Q: What does LDA give for Cu2NiRu (Cm)?
A: The magnetic moment per atom is 0.0 Bohr magnetons per atom.

Q: What does PBE give for Se5TaV (I4mm) (at 3 GPa)?
A: The magnetic moment per atom is 0.0 Bohr magnetons per atom.

Q: What does PBEsol give for F4FeKNa (Amm2) (on the lattice of KNaMnF4)?
A: The magnetic moment per atom is 0.0 Bohr magnetons per atom.

Task: estimate the WC result for FeNiPdPt (Pmmm).
Answer: magnetic moment per atom 1.1 Bohr magnetons per atom

Q: What does PBE give for BiCu3Mn3Sb2 (P3m1)?
A: The magnetic moment per atom is 1.4 Bohr magnetons per atom.

Task: estimate the PBEsol result for FePd (R-3m) (spins alternating (11-20) planes).
Answer: magnetic moment per atom 0.0 Bohr magnetons per atom
In the lab, FePd (alloy, Fm-3m) shows a saturation moment per atom of 1.685 μB (magnetic induction).

Task: estimate the LDA result for AuFe3 (Pm-3m) (remark: doubtful).
Answer: magnetic moment per atom 1.9 Bohr magnetons per atom

Q: What does PBE give for Co2GeHf3 (Fd-3m)?
A: The magnetic moment per atom is 0.0 Bohr magnetons per atom.

Q: What does PBE give for Fe2In3S8Sc (R-3m) (+1.5% biaxial strain in the (0001) plane)?
A: The magnetic moment per atom is 0.6 Bohr magnetons per atom.

Q: What does B3LYP give for CuFeC2O6 (R-3) (-2.25% biaxial strain in the (0001) plane)?
A: The magnetic moment per atom is 0.5 Bohr magnetons per atom.

Q: What does PBE+U give for EuK2Sb5 (Cmc2_1)?
A: The magnetic moment per atom is 0.0 Bohr magnetons per atom.

Task: estimate the PBE result for IrCo2Ni (P-6m2) (on the lattice of FeCo2Ni).
Answer: magnetic moment per atom 1.0 Bohr magnetons per atom

Q: What does AM05 give for Mn4Ni3Pd (Im-3m)?
A: The magnetic moment per atom is 0.0 Bohr magnetons per atom.

Task: estimate the LDA result for a sheet of VS2 (+1.2% biaxial strain in its plane) (remark: doubtful).
Answer: magnetic moment per atom 0.0 Bohr magnetons per atom

Task: estimate the SCAN result for O2V (I4_1/amd).
Answer: magnetic moment per atom 0.3 Bohr magnetons per atom

Task: estimate the PBE+U result for EuZrF6 (Cmme).
Answer: magnetic moment per atom 0.9 Bohr magnetons per atom

Q: What does PBEsol give for MnO3Zn2 (Cm) (on the lattice of CoZn2O3)?
A: The magnetic moment per atom is 0.0 Bohr magnetons per atom.

Q: What does r2SCAN give for CdCo2Fe (Fm-3m) (on the lattice of Co2FeAl)?
A: The magnetic moment per atom is 1.4 Bohr magnetons per atom.

Task: estimate the HSEsol result for an atomically thin sheet of SeTeV.
Answer: magnetic moment per atom 0.3 Bohr magnetons per atom

Q: What does WC give for BFe (Pnma)?
A: The magnetic moment per atom is 0.6 Bohr magnetons per atom.
When it is measured, the saturation moment per atom is 0.56 μB (extrapolated to 0 K).

Task: estimate the r2SCAN result for Cu4GaNbO8 (I-4m2).
Answer: magnetic moment per atom 0.3 Bohr magnetons per atom

Task: estimate the PBEsol result for MnFe2Ni3 (Pmmm) (-2.4% biaxial strain in the (100) plane).
Answer: magnetic moment per atom 1.3 Bohr magnetons per atom

Q: What does r2SCAN give for CoFe (Pm-3m) (on the lattice of FePd)?
A: The magnetic moment per atom is 2.5 Bohr magnetons per atom.
In the lab, unstrained CoFe (phase not stated) shows a saturation moment per atom of 2.4 μB (293 K).

Task: estimate the PBEsol result for Sb2V2P3Cl3 (Pmm2) (at 0.5 GPa).
Answer: magnetic moment per atom 0.4 Bohr magnetons per atom

Q: What does AM05 give for AlFe3Ni3Sb (Amm2) (-0.75% biaxial strain in the (001) plane)?
A: The magnetic moment per atom is 0.8 Bohr magnetons per atom.

Task: estimate the r2SCAN result for AlMn3 (I4/mmm) (on the lattice of Mn3Ga).
Answer: magnetic moment per atom 0.5 Bohr magnetons per atom

Q: What does PBEsol give for MnCoPt2 (Pmmm) (-1.2% uniaxial strain along [100])?
A: The magnetic moment per atom is 0.0 Bohr magnetons per atom.

Task: estimate the PBE result for MnO6Zn5 (Cm) (remark: not the ground state).
Answer: magnetic moment per atom 0.4 Bohr magnetons per atom

Task: estimate the r2SCAN result for L21 InMnNi2.
Answer: magnetic moment per atom 1.2 Bohr magnetons per atom
Measurements on it find a saturation moment per atom of 1.1 μB (powder, ground-state spontaneous magnetisation).

Q: What does LDA give for rock-salt VO (Fm-3m) (+1.5% biaxial strain in the (110) plane)?
A: The magnetic moment per atom is 0.0 Bohr magnetons per atom.

Q: What does PBE give for FePt2 (P-3m1) (on the lattice of FeCo2)?
A: The magnetic moment per atom is 1.0 Bohr magnetons per atom.

Task: estimate the PBE+U result for Eu2Ru3Ga5 (Ibam).
Answer: magnetic moment per atom 1.4 Bohr magnetons per atom